Computed values

hybrid DFT (HSE06) predicts that K2ZnF4 [I4/mmm] has a theoretical least direct gap of 7.97 eV and a density of 3.33 g/cm³.

hybrid DFT (HSE06) gives LiDyO2 [Pnma] (remark: 4f levels left out) a theoretical least direct gap of 6.32 eV.

r²SCAN+U predicts that LaBiFe2O6 [Imm2] has a theoretical least direct gap of 2.56 eV. In experiments on LaBiFe2O6 (orthorhombic perovskite, Pnma), the band gap is 2.17 eV (ceramic, UV-Vis-NIR diffuse reflectance).

hybrid DFT (HSE06) predicts that rubidium iron molybdate (RbFeMo2O8) [P-3m1] has a theoretical least direct gap of 3.91 eV.

DFT (r2SCAN) gives Ba4Cu3ReO12 [R-3m] a theoretical least direct gap of 1.01 eV.

DFT-PBE predicts that K2CuAlP2 [Ibam] has a theoretical least direct gap of 0.89 eV.

hybrid DFT (HSE06) predicts that NaAgI2 [Cmmm] has a theoretical least direct gap of 2.38 eV.

hybrid DFT (HSE06) predicts that PbCu2SiS4 [Ama2] has a theoretical least direct gap of 2.35 eV.

hybrid DFT (HSE06) gives MgIn2Te4 [R-3m] a theoretical least direct gap of 0.99 eV.

DFT (r2SCAN) gives LaMgAlO4 [I4mm] a theoretical least direct gap of 4.30 eV.

DFT (r2SCAN) predicts that SrFe2O5 [Pbam] has a theoretical least direct gap of 0.71 eV.

r²SCAN+U predicts that LiV2O5 [Pnma] has a theoretical least direct gap of 1.07 eV.

hybrid DFT (HSE06) predicts that NaTmS2 [R-3m] (remark: 4f levels left out) has a theoretical least direct gap of 4.19 eV.

hybrid DFT (HSE06) predicts that Zr2I3Br [P2_1/m] has a theoretical least direct gap of 0.83 eV.

hybrid DFT (HSE06) predicts that Tl3BS3 [P21/m] has a theoretical least direct gap of 1.83 eV.

hybrid DFT (HSE06) predicts that NaLuSe2 [P-3m1] has a theoretical least direct gap of 3.78 eV.

hybrid DFT (HSE06) gives Mg2PbP2 [P-3m1] a theoretical least direct gap of 1.20 eV.

hybrid DFT (HSE06) predicts that AgP2 [P21/c] has a theoretical least direct gap of 1.34 eV.

HSEsol predicts that double perovskite Cs2BiCuCl6 [Fm-3m] has a theoretical least direct gap of 3.25 eV, a density of 4.44 g/cm³ and an energy above competing phases of 11 meV/atom.

hybrid DFT (HSE06) predicts that Li2SiTeO6 [C2] has a theoretical least direct gap of 5.63 eV.

hybrid DFT (HSE06) gives Hf5Sn2Te2S10 [C2/m] a theoretical least direct gap of 1.25 eV.

hybrid DFT (HSE06) predicts that Cs2HfF6 [Fm-3m] has a theoretical least direct gap of 9.50 eV.

hybrid DFT (HSE06) gives In2ZrI6 [I4/m] a theoretical least direct gap of 2.53 eV.

PBE0 predicts that barium fluosilicate (BaSiF6) [F-43m] has a theoretical least direct gap of 10.77 eV, a density of 3.59 g/cm³ and an energy above competing phases of 28 meV/atom. In the lab, BaSiF6 (R-3m) shows a density of 4.29 g/cm³ (294 K).